DFT results

[HSE] CaScAu2Pb2 in P-3m1 (remark: without LO-TO splitting): highest Γ-point phonon frequency = 199 cm^-1
[PET-OMat-S (machine-learned potential)] ZnPt2Y in P4/mmm, no. 123 (remark: without LO-TO splitting): highest Γ-point phonon frequency = 197 cm^-1
[PBEsol+DMFT] ruthenium: max. long-lived d moment (PM state) = 0.081 Bohr magnetons, max. instantaneous d moment = 1.583 Bohr magnetons, quasiparticle mass renormalization = 1.182
[HSE] ordered In0.25Al0.75As0.25Sb0.75 in R3m, no. 160, lattice parameters set to GaAl3AsSb3 values: lowest ω_opt(Γ) (< 0 if imaginary) = 32.10 cm^-1
[GGA-PBEsol] AlPdCaGe in R3m, no. 160: product of resistivity and electron mean free path, averaged over directions = 13.21 10⁻¹⁶ Ω m², basal-plane ρλ = 12.29 10⁻¹⁶ Ω m², ρ × λ parallel to the c axis = 15.53 10⁻¹⁶ Ω m², Voigt-Reuss-Hill Poisson ratio ν_VRH = 0.283, vL (polycrystal) = 4.803 km s⁻¹, S-wave velocity of the polycrystalline material = 2.642 km s⁻¹
[GGA-PBEsol] Zr2Hf2CN3 in P-3m1, no. 164: single-crystal elastic constant C33 = 563.0 GPa, single-crystal elastic constant C44 = 129.5 GPa, Voigt-Reuss-Hill Poisson ratio ν_VRH = 0.240, vL (polycrystal) = 6.769 km s⁻¹, S-wave velocity of the polycrystalline material = 3.957 km s⁻¹, Debye temperature (elastic) = 573.5 K
[GGA-PBEsol] AgTlSTe in I212121: ΔEf = -0.09 eV atom⁻¹
[HSE] SnCu2Rh in C2/m, no. 12: calculated Eg = 0.00 eV
[HSE] Ta5Mo2 in R-3m: density of states within about 0.2 eV of the Fermi energy = 0.733 states/eV per atom
[HSE] Zn2MgO3 in I-4m2, no. 119, (110) biaxial strain, ε = -2.25%: calculated minimum vertical band gap = 3.155 eV [observed: Zn2MgO3 (alloy, P63mc): band gap = 3.99 eV (film, optical transmission)]
[GGA-PBEsol] ZnSiAs2 in R3m (remark: doubtful): Drude plasma energy ħω_p averaged over directions = 1.930 eV, ħω_p,ab = 2.152 eV
[LDA] AlMn4Nb in F-43m, no. 216 (remark: doubtful): volume = 11.9 Å3/atom
[r²SCAN] tricopper antimonide in P63/mmc, no. 194: volume = 14.6 Å3/atom
[r²SCAN] Bi2CdCaCs2 in P-4m2, no. 115: harmonic mean of the directional hole effective masses = 0.531 m₀
[r²SCAN] CuPdCa in Imma, no. 74: electron-phonon resistivity at 300 K = 8.1 micro-ohm cm
[r²SCAN] In5As2PSO2 in Pmm2, no. 25 (remark: doubtful: the cell and its end members may not have kept one structure): E_mix (ref. In5As3SO2 and In5P3SO2, both Pmm2) = 2.229 meV atom⁻¹